compound & space group & system & measured & method & remark & result \\
\hline
FeMo7(P2O7)8 & P-1 & - & - & r²SCAN+U & - & crystallographic density Dx 3.39 g/cm³; energy above the convex hull of competing phases 8 meV atom⁻¹ \\
CeIr2 & Fd-3m & (110) surface & - & DFT (r2SCAN) & - & work function 4.0 eV \\
Dy3Sb5O12 & I-43m, No. 217 & - & - & hybrid DFT (HSE06) & 4f levels left out & calculated energy gap 4.2 eV \\
Pb11InSn4Te16 & Cm, No. 8 & - & - & HSEsol & - & heat of formation -0.4 eV atom⁻¹ \\
PrTaO4 & P21/c & (10-2) surface & - & DFT (r2SCAN) & - & surface energy γ 1.1 J m⁻² \\
BaErCuS3 & Cmcm, No. 63 & - & - & a search for surface states (r²SCAN+rVV10) & 4f levels left out & calculated energy depth to which empty surface states extend into the bandgap 0.00 eV; calculated extent of occupied surface states into the band gap 0.01 eV; calculated total in-gap energy width of surface states 0.01 eV \\
Li2NiSi(111) & F-43m, No. 216 & - & - & the study of adsorption in BEEF-vdW (on RPBE's structures) & - & σ_BEEF-vdW(ΔE_ads(H)) 0.08 eV; Bayesian error estimate for the CO adsorption energy (BEEF-vdW) 0.13 eV; BEEF-vdW error estimate for the adsorption energy of H relative to that of CO 0.11 eV \\
B3 CaS(110) & - & - & - & DFT (r2SCAN) & - & surface energy γ 0.6 J m⁻² \\
La5Ir2O12(11-2) & C2/m, No. 12 & - & - & DFT (r2SCAN) & - & r²SCAN adsorption energy of H -1.006 eV \\
Cd2Ta2O7 & Fd-3m, No. 227 & - & - & derived from HSE06, and from the study of doping limits (r²SCAN, against HSE06's band edges) & - & doping-limit window width 2.35 eV \\
BaMo6Te3S3 & P-6, No. 174 & - & - & r²SCAN+rVV10 & - & heat of formation -0.8 eV atom⁻¹ \\
CsIn2Br3 & Pmc2_1, No. 26 & - & - & r²SCAN+rVV10 & - & rigidity modulus 6 GPa; Young's modulus 16 GPa \\
Cu16Cd7CrSn8Te16S16(111) & Fmm2, No. 42 & - & - & r²SCAN+rVV10 & - & surface energy γ 0.5 J m⁻² \\
ScSiSe3 & P-31m, No. 162 & - & - & DFT (r2SCAN) & - & rigidity modulus 15 GPa; Young's modulus 36 GPa \\
Sc3MgAg4 & P4/mmm & face: (0 0 1) & - & DFT (r2SCAN) & - & γ_(001) for the most stable termination 0.77 J m⁻²; WF of the (001) termination with the lowest surface energy 3.44 eV \\
La3GaO6(110) & Cmc2_1, No. 36 & - & - & HSE06, as a correction to r²SCAN+rVV10 & - & HSE06 ionization potential 5.70 eV; E_vac − EC (HSE06) 0.19 eV \\
Co2AuTe4(210) & Fd-3m, No. 227 & no spin & - & r²SCAN+rVV10 & - & surface energy γ 0.9 J m⁻² \\
rhombohedral Sb & - & - & bulk modulus 38.3 GPa (298 K, isothermal) & DFT (r2SCAN) & - & K0 34 GPa \\
ordered Sr3.5Ca0.5Bi6O19 & R3, No. 146 & - & - & r²SCANh & - & calculated Eg (with SOC) 1.57 eV; crystallographic density Dx 6.90 g/cm³; energy above the convex hull of competing phases 76 meV atom⁻¹ \\
NdBiO2Br2 & P4mm, No. 99 & - & - & the RPA on parting layers (on PBEsol's orbitals, with r²SCAN+D4's spacing and relaxation) & - & RPA exfoliation energy 18.4 meV/Å^2 \\
ScNiB2 & Pnma & (210) surface, no spin & - & DFT (r2SCAN) & - & work function 4.2 eV \\
MgTi4N5 & C2/m, No. 12 & - & - & r²SCAN+rVV10 & - & crystallographic density Dx 5.01 g/cm³; energy above the convex hull of competing phases 4 meV atom⁻¹; cohesive energy 6.42 eV atom⁻¹; Fermi-level density of states 0.36 per eV per atom \\
Tl2Te3 & Cc, No. 9 & - & Tl2Te3 (C2/c): band gap 0.7 eV (single crystal, conductivity and Hall effect) & hybrid DFT (HSE06) & - & calculated minimum direct band gap 1.16 eV; calculated Eg (with SOC) 0.53 eV \\
LaSBr & Pbca & (010) surface & - & DFT (r2SCAN) & - & surface energy γ 0.3 J m⁻² \\